WMoBa3O9 (R3c, No. 161) by PBEsol => volume per atom 15 Å³ per atom
GaAlAg4Y6 (C2/m, No. 12) by r²SCAN => volume per atom 24 Å³ per atom
Mg3SeTe2 (Cm, No. 8) by rMS-RPBEl => volume per atom 32 Å³ per atom
Ni2Co (P-3m1, No. 164) by PET-OMat-S (machine-learned potential) => volume per atom 11 Å³ per atom
Al2CuIr (Cmme, No. 67) by PBEsol => volume per atom 13 Å³ per atom
Ba2GeP2 (P21/c, No. 14) by PET-MAD-S 1.6 (machine-learned potential) => volume per atom 30 Å³ per atom
AlY3S (R-3m, No. 166) by PBEsol => volume per atom 26 Å³ per atom
Al2S3 (R-3c, No. 167) by OFR2 => volume per atom 17 Å³ per atom
InMoO4 (I41md, No. 109) by MACE-MPA-0 (machine-learned potential) => volume per atom 13 Å³ per atom
AlGdF6 (Fm-3m, No. 225) by PBEsol => volume per atom 16 Å³ per atom
rocksalt CdS by LDA => volume per atom 19 Å³ per atom [lab value: CdS (F-43m): volume 24.81 Å³/atom (diffraction)]
NiCu4 (I4/m, No. 87) by PET-OMat-S (machine-learned potential) => volume per atom 12 Å³ per atom
FeAsP (P2/m, No. 10) by MS0 => volume per atom 14 Å³ per atom
Cu3SbTe3S (Cm) by r²SCAN => volume per atom 26 Å³ per atom
Ti2Mn3PdCd2 (Fmmm) by PET-OMat-S (machine-learned potential) => volume per atom 16 Å³ per atom
Au2NiLa (Cmcm, No. 63) by PET-OMat-S (machine-learned potential) => volume per atom 20 Å³ per atom
TiPt2Al4 (R-3m) by PBEsol => volume per atom 16 Å³ per atom
Ti2Hf3Se10 (C2/m, No. 12) by r²SCAN+D3(BJ) => volume per atom 24 Å³ per atom
RbVN2 (I-42d) by HSE06 => volume per atom 17 Å³ per atom
Cd7ZnS8 (Cm, No. 8) by PBEsol => volume per atom 24 Å³ per atom
Cu8In (I4/mmm) by r²SCAN+rVV10+SOC => volume per atom 12 Å³ per atom
Zn2AuTi (F-43m, No. 216) by PET-OMat-S (machine-learned potential) => volume per atom 16 Å³ per atom
ZrNi2 (Fd-3m) by PET-OMat-S (machine-learned potential) => volume per atom 14 Å³ per atom [lab value: volume 13.84 Å³/atom (diffraction)]
W2SrBaO8 (I-4m2, No. 119) by SevenNet-l3i5 (machine-learned potential) => volume per atom 19 Å³ per atom
AgYS2 (P3m1, No. 156) by PET-OMat-S (machine-learned potential) => volume per atom 24 Å³ per atom
AlBaAsPO8 (P3m1, No. 156) by HSE06 => volume per atom 14 Å³ per atom
Ni3Pt2Fe2 (I4/mmm, No. 139) by PET-OMat-S (machine-learned potential) => volume per atom 13 Å³ per atom
Zr2GaC (R-3m) by PBEsol => volume per atom 16 Å³ per atom
AlZn3V3 (P63/m, No. 176) by PBEsol => volume per atom 14 Å³ per atom
Co4Nb2TiGe4 (Imm2, No. 44) by r²SCAN => volume per atom 14 Å³ per atom
Sn2Ti5Zr (Pmm2, No. 25) by PBEsol => volume per atom 18 Å³ per atom
LaYN2 (P4/mmm) by PBEsol => volume per atom 16 Å³ per atom